Calculated properties

Li2NbO6Ta [P4/m], external pressure of 6 GPa
functional: PET-OMat-S (machine-learned potential)
cell volume per atom: 11.3 Å^3/atom

Mg4Hg2SeSTe4 [C2]
functional: PBEsol
cell volume per atom: 30.7 Å^3/atom

TiCo2 [P63/mmc]
functional: PBEsol
cell volume per atom: 11.8 Å^3/atom
measured: TiCo2 (Fd-3m): volume 12.55 Å³/atom (diffraction)

Nb4Co7Cu [P2/m], +1% uniaxial strain along [001]
functional: SevenNet-0 (machine-learned potential)
cell volume per atom: 12.9 Å^3/atom

AlGaO3 [Cm], +1.5% uniaxial deformation along [100]
functional: SevenNet-l3i5 (machine-learned potential)
cell volume per atom: 10.4 Å^3/atom

Li2Na2Se3Te [P3m1], external pressure of 0.5 GPa
functional: PBE
cell volume per atom: 24.0 Å^3/atom

B2CS [R3m], +2.4% biaxial strain in the (11-20) plane
functional: PET-MAD-S 1.6 (machine-learned potential)
cell volume per atom: 9.5 Å^3/atom

Mn4NiZn5 [Cmmm], +2% biaxial strain in the (001) plane
functional: PET-OMat-S (machine-learned potential)
cell volume per atom: 13.4 Å^3/atom